Computed values

With PET-MAD-S 1.6 (machine-learned potential), we obtain for θ-TaN [P-6m2, #187] (ε<sub>biax</sub> = -3% in the (0001) plane) a mean atomic volume of 10 Å³ per atom. As measured, unstrained TaN (P-6m2) has a volume of 10.78 Å³/atom (diffraction).
With SCAN, we obtain for hexagonal Nb<sub>3</sub>Al<sub>3</sub>C<sub>5</sub> [P6<sub>3</sub>/mmc, #194] a mean density of states in a window of roughly ±0.4 eV centred on E<sub>F</sub> of 0.290 states/eV per atom.
Calculations on tetragonal ZrTa<sub>7</sub>C<sub>8</sub> [I4/mmm, #139] (ε<sub>biax</sub> = -2.4% in the (001) plane) with DFT (PBEsol) yield a ΔE vs. the undeformed cell of 36.02 meV/atom and an avg. in-plane stress (+ = tension) of -22.54 GPa.
Calculations on orthorhombic InGaAlP<sub>3</sub> [Imm2, #44] (+3% biaxial (001) strain at constant perpendicular cell length) with DFT (r2SCAN) yield a calculated band gap of 1.6 eV.
Calculations on monoclinic GaAl<sub>2</sub>Sb<sub>3</sub> [Cc, #9] with PET-OMAD-S (machine-learned potential) yield a relative energy vs. Cm ordering of 0.341 meV/atom.
Calculations on γ-Ni with DFT-LDA yield a Debye temperature Θ<sub>D</sub> from the average sound velocity of 541.9 K. Experimentally, it has a Debye temperature of 450 K (low-temperature value).
With rev-vdW-DF2, we obtain for rhombohedral ZrGe<sub>5</sub>N<sub>8</sub> [R-3m, #166] a formation enthalpy of -0.2 eV/atom.
Calculations on Ta3VO10 [Pm] with DFT-LDA yield a calculated minimum direct energy gap of 1.642 eV.
With PBE+D3(BJ), we obtain for monoclinic AuP<sub>2</sub>SbSe<sub>6</sub> [C2, #5] an average electron effective mass of 0.50 m_e.
With DFT (PBEsol), we obtain for tetragonal InHF<sub>2</sub> [P4/mmm, #123] (ε<sub>biax</sub> = -0.8% in the (001) plane) a calculated band gap of 0.9 eV.
Calculations on rhombohedral KRbGe<sub>2</sub>O<sub>3</sub> [R-3m, #166] with MACE-MPA-0 (machine-learned potential) yield a mean atomic volume of 21 Å³ per atom.
Calculations on SnHf5N8 [R-3m] (-3% biaxial strain in the (0001) plane) with DFT (PBE) yield an a-axis lattice constant of 6.261 Å, a c-axis lattice parameter of 15.98 Å, a calculated density of 10.31 g/cm^3, a mean NN distance of 2.090 Å, a shortest bond length from Hf to its first coordination sphere of 2.051 Å and a distance from hafnium to the furthest atom in its first coordination sphere of 2.180 Å.
With DFT-LDA, we obtain for hexagonal ZrFe<sub>6</sub>Ge<sub>6</sub> [P6/mmm, #191] (FM state) a mean density of states in a window of roughly ±0.4 eV centred on E<sub>F</sub> of 0.982 states/eV per atom, a spin polarization near E<sub>F</sub> of -27.03 % and a maximum site-projected spin moment of 1.720 Bohr magnetons. Experimentally, ZrFe6Ge6 (P6/mmm) has an ordered moment of 1.96 μB (for Fe, 2 K, powder neutron diffraction).
With SevenNet-0 (machine-learned potential), we obtain for fcc Cu a G<sub>VRH</sub> of 37.86 GPa, an aggregate Young's modulus Y (VRH) of 104.4 GPa, an elastic stiffness c11 of 175.9 GPa, an elastic stiffness c12 of 126.6 GPa and an elastic stiffness c44 of 50.51 GPa. In the lab, it shows a shear modulus of 48 GPa (fcc), a Young's modulus of 117 GPa (hard temper), a C11 of 168 GPa (fcc, single crystal), a C12 of 122 GPa and a C44 of 75.3 GPa (fcc).
Calculations on tetragonal Cd<sub>2</sub>HgSe<sub>3</sub> [I-4m2, #119] with DFT (PBE) yield a lowest zone-center optical phonon frequency (negative if imaginary) of 23.31 cm^-1.
With SevenNet-0 (machine-learned potential), we obtain for monoclinic In<sub>4</sub>AlP<sub>4</sub>Bi [Cm, #8] a bulk modulus B<sub>0</sub> of 49 GPa.
Calculations on B2 CsAu (pressurized to 1 GPa) with DFT (PBE) yield an orientationally averaged effective hole mass (harmonic average) of 0.177 m_e.
Calculations on β-Nb<sub>2</sub>N (ε<sub>biax</sub> = +1.2% in the (0001) plane) with DFT-LDA yield a mean density of states in a window of roughly ±0.2 eV centred on E<sub>F</sub> of 0.398 states/eV per atom.
Calculations on γ-TiAl [P4/mmm] with DFT (PBE) yield a formation enthalpy of -0.4 eV/atom. Measurements on it find a formation enthalpy of -0.377 eV per atom.
Calculations on TaNbCN [R3m] (-1.5% biaxial strain in the (11-20) plane) with PET-OMat-S (machine-learned potential) yield a ΔE vs. the undeformed cell of 8.332 meV/atom and an avg. in-plane stress (+ = tension) of -8.105 GPa.
Calculations on tetragonal Mg<sub>2</sub>SO [P4/mmm, #123] (ε<sub>biax</sub> = +1% in the (001) plane) with DFT (PBE) yield a mean atomic volume of 14 Å³ per atom.
With TASK, we obtain for wurtzite BAs [P63mc] (-1% biaxial strain in the (0001) plane) a calculated band gap of 1.6 eV. Experimentally, unstrained BAs (zincblende, F-43m) has a band gap of 1.82 eV.
Calculations on rhombohedral SbTe<sub>3</sub> [R3m, #160] (pressurized to 2 GPa) with PBE+D3 yield a mean density of states in a window of roughly ±0.2 eV centred on E<sub>F</sub> of 0.619 states/eV per atom and an average v<sub>F</sub> of 7.792 10⁵ m/s.
Calculations on tetragonal ScTaO<sub>4</sub> [P-4m2, #115] with GW (G0W0@PBE) yield a calculated band gap of 3.8 eV.
With hybrid DFT (HSE06), we obtain for InGaZnO4 [R3m] (+2.4% biaxial strain in the (0001) plane) a calculated minimum direct energy gap of 2.743 eV. Measurements on unstrained InGaZnO4 (R-3m) find a band gap of 3.27 eV (powder, optical gap).
With DFT (PBE), we obtain for KLaZrTiO6 [P2/m] (remark: without LO-TO splitting) a highest Γ-point phonon frequency of 765 cm^-1.
Calculations on Fe3Ni [Fm-3m] with DFT (r2SCAN) yield a net spin moment of 2.3 μ_B/atom.
With DFT (PBE), we obtain for LaLuSc2O6 [P4/mmm] an average electron effective mass of 0.68 m_e.
With PET-MAD-S 1.6 (machine-learned potential), we obtain for wurtzite GaP [P6<sub>3</sub>mc, #186] (ε<sub>biax</sub> = +3% in the (11-20) plane) a lowest zone-center optical phonon frequency (negative if imaginary) of 86.69 cm^-1.
Calculations on Cu2S [Pn-3m] with DFT (PBEsol) yield a mean atomic volume of 19 Å³ per atom. When Cu2S (P43212) is measured, the volume is 15.02 Å³/atom (diffraction).
Calculations on monoclinic MgZn<sub>3</sub>Se<sub>4</sub> [Cm, #8] with MACE-MPA-0 (machine-learned potential) yield a bulk modulus B<sub>0</sub> of 53 GPa.
With PET-MAD-S 1.6 (machine-learned potential), we obtain for Rb2WF4Cl2 [P4/mmm] (remark: doubtful: it relaxed to a cell whose proportions differ from the given one's by over 8%) a formation enthalpy of -2.0 eV/atom.